Mn3As in Pm-3n by SevenNet-0 (machine-learned potential) → volume 11.7 Å³ per atom
CrCuAl in I4mm by r2SCAN (remark: not the ground state; doubtful) → density of states within about 0.2 eV of the Fermi level 0.579 states/eV per atom, mean Fermi velocity 3.019 10⁵ m/s, elastic constant C11 351.6 GPa, elastic constant C12 35.44 GPa, elastic constant C13 132.7 GPa, elastic constant C33 241.4 GPa
ZrPo in P63/mmc, +1% uniaxial strain along [1-100] by PBEsol → lowest optical phonon at the zone centre (negative if imaginary) 92.51 cm⁻¹
cadmium diarsenide (CdAs2) in I4122, (110) in-plane biaxial strain of +2%, no out-of-plane cell relaxation by mBEEF → onset of strong absorption (10 per μm) 1.720 eV, reflectance at 589 nm 42.92 %, refractive index at 589 nm 4.523, extinction coefficient at 589 nm 1.093, refractive index at 193 nm 1.270, extinction coefficient at 193 nm 2.169
TiNiGe4 in F222 by r2SCAN+rVV10 → formation energy -0.03 eV per atom
Ti2CoNiSi2 in R3m, (0001) in-plane biaxial strain of +3%, no out-of-plane cell relaxation by TM (remark: doubtful: the average over energy may be far from the value at the Fermi level itself, and can even change the other way) → density of states within about 0.2 eV of the Fermi level 0.714 states/eV per atom
MoPt2 in Immm, at 12 GPa by r2SCAN → volume 14.6 Å³ per atom; vs experiment: MoPt2 (Immm) at ambient pressure: volume = 15.06 Å³/atom (diffraction)
tin monosulfide (SnS) in P63/mmc by MACE-MPA-0 (machine-learned potential) → formation energy -0.35 eV per atom; vs experiment: SnS (Pnma): formation enthalpy = -100 kJ/mol, or -0.5182 eV/atom (298 K)
Li3SbSe4 in I4/mmm by WC → volume 20.6 Å³ per atom
MnFe3PtNi3 in Imm2, biaxially strained by +0.5% in the (001) plane by PBEsol → density of states within about 0.2 eV of the Fermi level 1.005 states/eV per atom, spin polarisation near the Fermi level 2.55 %, largest spin moment on one atom 2.690 μB, energy relative to the unstrained cell 0.469 meV/atom, mean in-plane stress, positive in tension 1.214 GPa
AlB6Sb7 in R3 by PET-OMat-S (machine-learned potential) → volume 19.9 Å³ per atom
TiW2 in P63/mmc by r2SCAN+rVV10 → density of states within about 0.4 eV of the Fermi level 0.526 states/eV per atom
Fe2AlB2 MAB phase, [100]–[001] shear strain: +1.8% by SevenNet-l3i5 (machine-learned potential) → energy relative to the unstrained cell 1.424 meV/atom, shear stress 2.755 GPa
Co2AlSi2 in P-3m1, -1% biaxial strain in the (0001) plane by MACE-MPA-0 (machine-learned potential) → volume 12.2 Å³ per atom
AlAsS2 in P2/c by WC → volume 19.1 Å³ per atom
CrPtF6 in P-31c by MACE-MPA-0 (machine-learned potential) (remark: without LO-TO splitting) → highest zone-center phonon 515 cm⁻¹
TiInF6 in R-3 by PBEsol (remark: doubtful) → lattice constant a 5.323 Å
Co2PtCu in P4mm by EAM (force field) → elastic constant C44 86.53 GPa, Poisson's ratio (Hill average) 0.360, longitudinal speed of sound in a polycrystal 4.338 km/s, transverse speed of sound in a polycrystal 2.029 km/s, elastic Debye temperature 296.7 K
TiRhCo2 in P4/mmm by LDA → density of states within about 0.2 eV of the Fermi level 1.317 states/eV per atom, mean Fermi velocity 2.655 10⁵ m/s
Mg2LaBiO6 in R3, R3 ordered phase, 100% dissimilar pairs by HSE06 → lattice constant a 5.481 Å, lattice constant c 14.51 Å, density 6.500 g/cm³, mean distance to the nearest neighbour 2.083 Å
Sc4BiSe3 in Pmmm by PBEsol → density of states within about 0.2 eV of the Fermi level 0.550 states/eV per atom
Ni2CoGaO6 in R3 by MS1 → largest spin moment on one atom 1.478 μB
C7H3F2N in P21/m by r2SCAN+rVV10+SOC → calculated smallest direct gap 3.622 eV
Mg3WN4 in I-42m by MACE-MPA-0 (machine-learned potential) (remark: without LO-TO splitting) → highest zone-center phonon 847 cm⁻¹